Simulation summary

Formula  Symmetry  Method  Result  experiment
Ni₅CuSn₆  P3̄m1, no. 164  PET-OMat-S (machine-learned potential)  c44 61.39 GPa; Poisson's ratio (Hill) 0.340; aggregate compressional wave velocity VP 4.334 km s⁻¹; polycrystalline shear wave velocity 2.136 km s⁻¹; elastic-constant Debye temperature TD 273.9 K  -
PbZnSSe  P4/mmm, no. 123  PET-OMat-S (machine-learned potential)  c44 20.41 GPa; Poisson's ratio (Hill) 0.289; aggregate compressional wave velocity VP 3.640 km s⁻¹; polycrystalline shear wave velocity 1.984 km s⁻¹; elastic-constant Debye temperature TD 228.0 K  -
Co₆ZrVGe₅  P6̄m2, no. 187  PET-OMat-S (machine-learned potential)  c44 69.74 GPa  -
CaLaAlO₄  I4mm, no. 107  SevenNet-0 (machine-learned potential)  c44 87.79 GPa; Poisson's ratio (Hill) 0.278; aggregate compressional wave velocity VP 6.901 km s⁻¹; polycrystalline shear wave velocity 3.827 km s⁻¹; elastic-constant Debye temperature TD 549.6 K  -
CdCu3O4  P3m1  PET-OMat-S (machine-learned potential)  c44 5.60 GPa; Poisson's ratio (Hill) 0.449; aggregate compressional wave velocity VP 4.719 km s⁻¹; polycrystalline shear wave velocity 1.437 km s⁻¹; elastic-constant Debye temperature TD 208.3 K  -
YSc₃InN₅  R3m, no. 160  PET-OMat-S (machine-learned potential)  c44 99.55 GPa; Poisson's ratio (Hill) 0.237; aggregate compressional wave velocity VP 7.773 km s⁻¹; polycrystalline shear wave velocity 4.561 km s⁻¹; elastic-constant Debye temperature TD 649.4 K  -
V  Im-3m  DFT (LDA)  c44 7.80 GPa  C44 = 42.6 GPa (single crystal, 300 K)
beta-elemental mercury  -  revPBE  c44 1.04 GPa  -
Cd₂HgSTe₂  P3m1, no. 156  DFT-PBE  c44 11.28 GPa; Poisson's ratio (Hill) 0.346; aggregate compressional wave velocity VP 3.063 km s⁻¹; polycrystalline shear wave velocity 1.486 km s⁻¹; elastic-constant Debye temperature TD 154.3 K  -
GaIn₂Sb₂As  P3m1, no. 156  MACE-MPA-0 (machine-learned potential)  c44 16.70 GPa; Poisson's ratio (Hill) 0.308; empirical-model Hv 2.912 GPa; aggregate compressional wave velocity VP 3.617 km s⁻¹; polycrystalline shear wave velocity 1.904 km s⁻¹; elastic-constant Debye temperature TD 199.3 K  -
Rh  Fm-3m  DFT (LDA)  c44 226.4 GPa  C44 = 184.1 GPa (single crystal, 300 K)
PbTaCSn  P3m1, no. 156  PET-OMat-S (machine-learned potential)  c44 3.33 GPa; Poisson's ratio (Hill) 0.402  -
CaSnMoO6  P312  SevenNet-0 (machine-learned potential)  c44 32.18 GPa; Poisson's ratio (Hill) 0.329; aggregate compressional wave velocity VP 5.364 km s⁻¹; polycrystalline shear wave velocity 2.706 km s⁻¹; elastic-constant Debye temperature TD 376.7 K  -
α-wolfram  -  DFT-PBE  c44 141.5 GPa; Poisson's ratio (Hill) 0.291; aggregate compressional wave velocity VP 5.143 km s⁻¹; polycrystalline shear wave velocity 2.791 km s⁻¹; elastic-constant Debye temperature TD 366.9 K  C44 = 151 GPa (bcc, single crystal, 298 K), Poisson's ratio = 0.28 (bcc), longitudinal speed of sound = 5.41 km/s (bulk (plate) velocity, drawn), transverse speed of sound = 2887 m/s (293 K), Debye temperature = 383 K (calorimetric, limit T to 0 K)
WMoS2Te2  P-6m2  PBE+D3(BJ)  c44 26.66 GPa; Poisson's ratio (Hill) 0.207  -
NiAgCu₂  P3̄m1, no. 164  PET-OMat-S (machine-learned potential)  c44 37.29 GPa; Poisson's ratio (Hill) 0.347; aggregate compressional wave velocity VP 4.617 km s⁻¹; polycrystalline shear wave velocity 2.232 km s⁻¹; elastic-constant Debye temperature TD 316.6 K  -
HfNbSiGeO₈  I4̄m2, no. 119  MACE-MPA-0 (machine-learned potential)  c44 78.69 GPa  -
ScCo₃P₂  P6/mmm, no. 191  PET-OMat-S (machine-learned potential)  c44 76.07 GPa; Poisson's ratio (Hill) 0.291; aggregate compressional wave velocity VP 6.866 km s⁻¹; polycrystalline shear wave velocity 3.731 km s⁻¹; elastic-constant Debye temperature TD 534.1 K  -
SbB₅N₆  P3m1, no. 156  MACE-MPA-0 (machine-learned potential)  c44 41.91 GPa  -
CrNbC2  P4/mmm  PET-OMat-S (machine-learned potential)  c44 95.48 GPa  -
InBNSb  P3m1, no. 156  PBE+D3(BJ)  c44 28.13 GPa; Poisson's ratio (Hill) 0.287; aggregate compressional wave velocity VP 4.947 km s⁻¹; polycrystalline shear wave velocity 2.701 km s⁻¹; elastic-constant Debye temperature TD 345.5 K  -
face-centered cubic ruthenium metal  -  BLYP  c44 199.1 GPa; Poisson's ratio (Hill) 0.257; aggregate compressional wave velocity VP 6.370 km s⁻¹; polycrystalline shear wave velocity 3.644 km s⁻¹; elastic-constant Debye temperature TD 493.8 K  Ru (P63/mmc): longitudinal speed of sound = 6.78 km/s (single crystal, 295 K); Ru (hcp, P63/mmc): Poisson's ratio = 0.25 (298 K, annealed), transverse speed of sound = 3740 m/s, or 3.74 km/s; Ru (hexagonal, P63/mmc): Debye temperature = 600 K (approximate)
rock-salt scandium monoantimonide  -  DFT (LDA)  c44 24.86 GPa; Poisson's ratio (Hill) 0.276; aggregate compressional wave velocity VP 4.746 km s⁻¹; polycrystalline shear wave velocity 2.642 km s⁻¹; elastic-constant Debye temperature TD 304.7 K  -
PbZnSe2  P3m1  optB88-vdW  c44 -7.02 GPa  -